Zr2CaBaO6 (Amm2) | GGA-PBEsol | volume: 14.3 Å³/atom
FePI (Pmn2_1), +2% axial strain in the [010] direction | PBEsol+U | volume: 17.7 Å³/atom
zinc-blende indium bismuthide, (110) in-plane biaxial strain of -1.6% | PET-OMat-S (machine-learned potential) | volume: 39.7 Å³/atom [measured: unstrained InBi (P4/nmm): volume = 29.88 Å³/atom (diffraction)]
WC-type niobium nitride | revTPSS | volume: 11.0 Å³/atom [measured: volume = 10.44 Å³/atom (diffraction)]
FeTiTe (F-43m) | GGA-PBE | volume: 16.9 Å³/atom
NbHfSi4 (Amm2) | PET-MAD-S 1.6 (machine-learned potential) | volume: 15.4 Å³/atom
HfZrMo4 (F-43m) | GGA-PBEsol | volume: 17.7 Å³/atom
Pd2Ti2GeSi (Pmn2_1) | SevenNet-0 (machine-learned potential) | volume: 15.4 Å³/atom
ZnCdO2 (Cm), (001) in-plane biaxial strain of +2% | PET-MAD-S 1.6 (machine-learned potential) | volume: 13.9 Å³/atom
ZnGeN2 (R3m), +0.8% biaxial strain in the (0001) plane | LDA | volume: 11.4 Å³/atom [measured: unstrained ZnGeN2 (Pna21): volume = 11.40 Å³/atom (diffraction)]
TaAgP2 (R-3m), P = 10 GPa | SevenNet-0 (machine-learned potential) | volume: 16.4 Å³/atom
Si4C3Ge (P6_3mc) | rev-vdW-DF2 | volume: 13.1 Å³/atom